- CoNi$_6$ (#12), (100) surface plane, 9.9 Å film: PBEsol total magnetic moment per atom 0.81 μ_B/atom
- tetragonal perovskite SrRuO$_3$ (#140): PBEsol total magnetic moment per atom 0.32 μ_B/atom; vs measured: SrRuO3 (orthorhombic distorted perovskite (GdFeO3 type), Pnma): saturation moment per atom = 0.28 μB (high-field magnetization)
- β-FeB, (001) surface plane, 4.0 Å film: PBE total magnetic moment per atom 1.00 μ_B/atom
- GeCrTe$_3$ (#148), two-dimensional (2D) nanosheet, 2 layers: r2SCAN+rVV10 total magnetic moment per atom 0.60 μ_B/atom
- K4Mg3NiF12 (Im-3m): r2SCAN0 total magnetic moment per atom 0.10 μ_B/atom
- CrReO4 (P-43m): PBEsol total magnetic moment per atom 0.79 μ_B/atom
- Fe$_2$CoPt (#71), (010) surface plane, 6.4 Å film: PBE total magnetic moment per atom 2.00 μ_B/atom
- ZnNi$_2$O$_4$ spinel: PBEsol total magnetic moment per atom 0.28 μ_B/atom